monoclinic CuF2 (P21/c) by r2SCAN meta-GGA -> volume per atom 11.5 Å³ per atom [observed: volume = 11.57 Å³/atom (diffraction)]
dysprosium oxytelluride (No. 62), spin polarization neglected by r2SCAN meta-GGA -> volume per atom 20.2 Å³ per atom [observed: Dy2O2Te (I4/mmm): volume = 19.09 Å³/atom (diffraction)]
antiperovskite AlCe3N by r2SCAN+rVV10 -> volume per atom 23.2 Å³ per atom
holmium monohydride (No. 131) by r2SCAN meta-GGA -> volume per atom 16.6 Å³ per atom
La3SnN (Pm-3m) by r2SCAN+rVV10 -> volume per atom 26.4 Å³ per atom
Co2PdZr3 (No. 123) by r2SCAN meta-GGA -> volume per atom 17.2 Å³ per atom
AsClSr2 (No. 15) by r2SCAN meta-GGA -> volume per atom 31.1 Å³ per atom
cesium lanthanum sulfate (No. 14) by r2SCAN meta-GGA -> volume per atom 15.8 Å³ per atom [observed: volume = 15.53 Å³/atom (diffraction)]
Lu2WMoN6 (Pc) by r2SCAN+rVV10 -> volume per atom 11.6 Å³ per atom
GaGeSr6 (No. 38) by r2SCAN meta-GGA -> volume per atom 42.1 Å³ per atom
Ca2NaSbTe4 (No. 8) by r2SCAN meta-GGA -> volume per atom 32.2 Å³ per atom
Sc2Se4Sr (No. 10) by r2SCAN+rVV10 -> volume per atom 26.8 Å³ per atom